- Fe2PtPd intermetallic (space group Pmmm, orthorhombic): SCAN electronic density of states near the Fermi level (within about 0.2 eV) 0.598 states/eV per atom, average Fermi velocity 4.964 10⁵ m/s, spin polarisation of the electronic states near the Fermi level -50.70 %, largest atomic spin magnetic moment 3.201 μB
- ScV2N2I (space group P-6m2): SCAN ΔHf -0.82 eV/atom
- Cu2ScGaO4 (copper scandium gallium oxide) (space group P-31m, trigonal): WC directionally averaged hole effective mass (harmonic mean) 2.415 m_0
- alpha-titanium, biaxial ε∥ = -1.6%, (0001) plane: r2SCAN meta-GGA volume per atom 17.0 Å3/atom [measured: unstrained Ti (P63/mmc): volume = 17.66 Å³/atom (diffraction)]
- InSSeTl (space group P4/mmm, tetragonal), biaxial ε∥ = +3.6%, (100) plane: r2SCAN+D3(BJ) electronic density of states near the Fermi level (within about 0.2 eV) 0.503 states/eV per atom, average Fermi velocity 7.078 10⁵ m/s
- BaAl2SnO6 (barium aluminum tin oxide) (space group I-42m, tetragonal): rigid-ion Morse (force field) minimum optical phonon frequency ω_min at the Γ point (imaginary modes negative) -154.1 cm^-1
- AuAlF4 (gold aluminum fluoride) (space group Cmmm, orthorhombic): PBE+D3(BJ) minimum optical phonon frequency ω_min at the Γ point (imaginary modes negative) -52.46 cm^-1
- PtRhCu2 intermetallic (space group R3m, rhombohedral): DFT (PBEsol) electronic density of states near the Fermi level (within about 0.2 eV) 1.063 states/eV per atom, average Fermi velocity 3.369 10⁵ m/s